Computed values

## MnNbAl (P63/mmc)
r2SCAN results
enthalpy of formation: -0.27 eV/atom

## trigonal BaTlO₆I (P312, trigonal)
HSE06 results
average electron effective mass: 0.46 m_e

## monoclinic Na₂Cu₂ZrTe₄ (C2/m, monoclinic)
r2SCAN results
remark: without LO-TO splitting
highest-frequency Γ mode without LO–TO splitting: 194 cm^-1

## Ag2CuPbTe4 (I-42m)
HSE06 results
atomic volume: 31.7 Å³/atom

## hexagonal TiGe₂C₃ (P6₃mc, hexagonal)
PBEsol results
lowest optical-branch frequency at the BZ center (negative for an imaginary mode): 44.13 cm^-1
direction-averaged optical dielectric constant: 11.64
isotropic average of the lattice thermal conductivity tensor at 300 K: 94.92 W/(m·K)
κL (⊥ c, 300 K): 118.3 W/(m·K)
κl,avg (300 K, no isotope scattering): 169.9 W/(m·K)
static refractive index n(0) averaged over directions: 3.411

## V3O4 (I4/mmm), on the lattice of Ti3O4
PBEsol results
remark: doubtful
net magnetic moment μ: 0.17 μB/atom

## orthorhombic W₅Pt (Cmmm, orthorhombic)
MACE-MPA-0 (machine-learned potential) results
B0: 271 GPa

## monoclinic TaGaSeCl₄ (C2, monoclinic)
r2SCAN results
remark: doubtful: it includes the strain energy of another functional's geometry
enthalpy of formation: -1.16 eV/atom

## ZrRu4Zn2Ge (P4/mmm)
PBEsol results
C33: 301.8 GPa
C44: 116.2 GPa
VRH Poisson's ratio: 0.311
longitudinal wave speed cL in a polycrystal: 5.734 km/s
polycrystalline transverse sound velocity: 3.002 km/s
θD from the mean sound velocity: 413.6 K

## 4H-Ge (P6₃/mmc, hexagonal), under biaxial strain of +1.2% in the (112̄0) plane
HSE12s results
atomic volume: 23.3 Å³/atom
measured: unstrained Ge (Fd-3m): volume = 22.63 Å³/atom (298 K, diffraction)

## tetragonal CaIrAl₄Si₂ (P4/mmm, tetragonal)
r2SCAN results
atomic volume: 18.0 Å³/atom

## Mn2CoZn (P4mm), +1.5% biaxial strain in the (100) plane
HSE06 results
remark: without LO-TO splitting
highest-frequency Γ mode without LO–TO splitting: 230 cm^-1

## monoclinic ordered LiTe₀.₅S₀.₅ (Cm, monoclinic)
PBEsol results
remark: doubtful: it relaxed to a cell whose proportions differ from the given one's by over 8%
atomic volume: 22.4 Å³/atom

## SrAl2S4 (I422), +1.6% biaxial strain in the (110) plane
HSE06 results
computed direct band gap: 4.923 eV
E_strained − E_unstrained: 3.497 meV/atom
mean in-plane stress σ∥ (positive = tensile): 1.448 GPa

## orthorhombic Ti₂Co₃Al (Cmmm, orthorhombic)
EAM (force field) results
remark: without LO-TO splitting
highest-frequency Γ mode without LO–TO splitting: 308 cm^-1

## Cd5Se3Te2 (R3m), +1.5% uniaxial strain along [0001], other dimensions held
bond-order (force field) results
lowest optical-branch frequency at the BZ center (negative for an imaginary mode): 29.99 cm^-1